At the PBE+D3(BJ) level, 1T-HfSe₂ in P3̄m1 ((0001) biaxial strain, ε = -1%) shows a lattice strain Δd/d_0 of the (0001) planes of 0.376 %.

At the MACE-MPA-0 (machine-learned potential) level, chalcopyrite GaCuSe₂ in I4̄2d (+0.5% strain applied along the [110] axis) shows a lowest ω_opt(Γ) (< 0 if imaginary) of 64.31 cm⁻¹.

According to SevenNet-0 (machine-learned potential), rhombohedral Ag₃InO₂ in R3̄m has a mean atomic volume of 18.5 A^3/atom.

At the GGA-PBEsol level, Mg6CuO7 in R-3m (remark: doubtful) shows a N(E) within ~0.4 eV of E_F of 0.192 states/eV per atom and a spin polarization near the Fermi level of -92.34 %.

At the GGA-PBEsol level, trigonal AlGa₂PAs₂ in P3m1 ((112̄0) biaxial strain, ε = +1.5%) shows a lowest ω_opt(Γ) (< 0 if imaginary) of 56.41 cm⁻¹.

At the r²SCAN level, Cd4Te3Se in P-43m (on the lattice of Hg4Te3Se) shows an average distance from each atom to its closest neighbor of 2.759 Å and an average nearest-neighbor distance at the 4-coordinate Cd site of 2.809 Å.

According to r2SCAN+D3(BJ), WHf2TiS5Se3 in Pm has an enthalpy of formation of -1.24 eV atom⁻¹.

At the GGA-PBEsol level, YVO3 in P63/mmc shows a mean atomic volume of 12.2 A^3/atom. Experimentally, YVO3 (Pnma) has a volume of 11.14 Å³/atom (diffraction).

According to GGA-PBEsol, monoclinic WTa₂C₃ in C2/m (pressure: 10 GPa) has a distance from tungsten to the furthest atom in its first coordination sphere of 2.175 Å and a relative volume change of -2.617 %.

According to PET-MAD-S 1.6 (machine-learned potential), simple cubic Sb (pressure: 0.5 GPa) has a K_0 of 55 GPa. Measurements on Sb (R-3m) at ambient pressure find a bulk modulus of 42 GPa (298 K).

At the LDA+SOC level, AgInSn2 in P-6m2 (-3% uniaxial strain along [11-20]) shows a N(E) within ~0.2 eV of E_F of 0.460 states/eV per atom.

According to GGA-PBE, orthorhombic CoMnPr in Ima2 (remark: doubtful) has an enthalpy of formation of -0.12 eV atom⁻¹.

At the PBE+D3(BJ) level, SnSeS in P-3m1 (on the lattice of MoSeS) shows a calculated band-gap energy of 0.00 eV. As measured, SnSeS (alloy, P-3m1) has a band gap of 1.59 eV (nanostructure, diffuse reflectance).

At the PET-OMat-S+D3(BJ) (machine-learned potential) level, monoclinic ZnCdMg₄As₄ in Pm (ε_biax = -1.5% in the (100) plane, all other strains zero) shows a strain energy per atom of 4.021 meV per atom and a mean biaxial stress (tension positive) of -2.190 GPa.

At the MS2 level, monoclinic CrLiS₂ in C2/m shows a largest local magnetic moment (spin contribution) of 2.763 μ_B. When CrLiS2 (P-3m1) is measured, the ordered moment is 2.26 μB (powder, for Cr, neutron diffraction).

At the GGA-PBEsol level, cubic MnMg₃O₄ in Pm3̄m shows an a-axis lattice constant of 4.262 Å, a density ρ of 4.114 g/cc, an average distance from each atom to its closest neighbor of 2.131 Å, a shortest Mg–neighbor distance in the first coordination shell of 2.131 Å and a distance from magnesium to the furthest atom in its first coordination sphere of 2.131 Å.

At the PET-OMAD-S (machine-learned potential) level, monoclinic Al₄MgGeN₆ in Cm shows a G_Hill of 102.8 GPa, a polycrystalline Young's modulus (Hill) of 258.6 GPa, a Poisson's ratio (Hill) of 0.258, a longitudinal wave velocity of the polycrystalline aggregate of 9.271 km s⁻¹, a polycrystalline transverse sound velocity of 5.295 km s⁻¹ and a θ_D from the mean sound velocity of 790.0 K.

According to r2SCAN+rVV10, orthorhombic ordered Sn₀.₅Si₀.₅O₂ in Cmmm has a mean atomic volume of 9.8 A^3/atom.

At the GGA-PBE level, orthorhombic Mo₂W in Fmmm ((001) biaxial strain, ε = +0.75%) shows a N(E) within ~0.2 eV of E_F of 0.554 states/eV per atom, a mean magnitude of the group velocity on the Fermi surface of 7.424 10⁵ m/s, a strain energy per atom of 2.343 meV per atom and a mean biaxial stress (tension positive) of 3.326 GPa.

According to revTPSS, wurtzite AlAs (fixed GaAs cell) has a calculated band-gap energy of 1.82 eV. Experiment gives unstrained AlAs (F-43m) a band gap of 2.16 eV (298 K).

At the GGA-PBE level, cubic CdFeCo₂ in Fm3̄m shows an enthalpy of formation of 0.26 eV atom⁻¹.

According to r²SCAN, orthorhombic TiZrPb₂O₆ in Pmm2 ((001) biaxial strain, ε = +1%) has a mean atomic volume of 13.9 A^3/atom.

At the GGA-PBEsol level, orthorhombic Ti₃VSi₈ in Amm2 shows a calculated band-gap energy of 0.00 eV.

According to HSE03, trigonal Ga₂YN₃ in P3̄m1 (fixed YSc₂N₃ cell) has a calculated band-gap energy of 1.57 eV.

According to RPBE+D3, rhombohedral ordered Sn₀.₅Si₀.₅C in R3m ((0001) biaxial strain, ε = +2.4%) has a mean atomic volume of 13.9 A^3/atom.

According to r²SCAN, cubic BaTiO3 in Pm-3m (+2% uniaxial strain along [111]) has a mean atomic volume of 13.0 A^3/atom. When unstrained BaTiO3 (Pm-3m) is measured, the volume is 12.89 Å³/atom (diffraction).

At the GGA-PBEsol level, InAl3O6 in R3 shows a calculated direct gap E_g,dir of 3.720 eV.

According to SevenNet-l3i5 (machine-learned potential), ScCuTe2 in P3m1 has a G_Hill of 17.05 GPa, a polycrystalline Young's modulus (Hill) of 46.54 GPa, an elastic tensor component C11 of 85.34 GPa, an elastic tensor component C12 of 48.25 GPa, an elastic tensor component C13 of 42.70 GPa and an elastic tensor component C33 of 78.98 GPa.

According to vdW-DF-cx, CuAu-ordered GaAs₀.₅Sb₀.₅ (remark: doubtful) has a G_Hill of 31.18 GPa, a polycrystalline Young's modulus (Hill) of 78.71 GPa, an elastic tensor component C11 of 99.91 GPa, an elastic tensor component C12 of 26.03 GPa, an elastic tensor component C13 of 39.46 GPa and an elastic tensor component C33 of 86.51 GPa.

According to GGA-PBE, rhombohedral AgLiF₂ in R3̄m (-1% strain applied along the [11̄00] axis) has a strain energy per atom of 0.242 meV per atom and an axial stress under uniaxial loading (tensile positive) of -0.627 GPa.

According to HSE06@PBE, trigonal ordered ZnSe₀.₇₅Te₀.₂₅ in P3m1 has a calculated band-gap energy of 1.41 eV.

At the r²SCAN level, orthorhombic GaCu₂Ag₃Ni₂ in Pmmm (pressure: 12 GPa) shows a density of states at the Fermi energy of 0.252 states/eV per atom.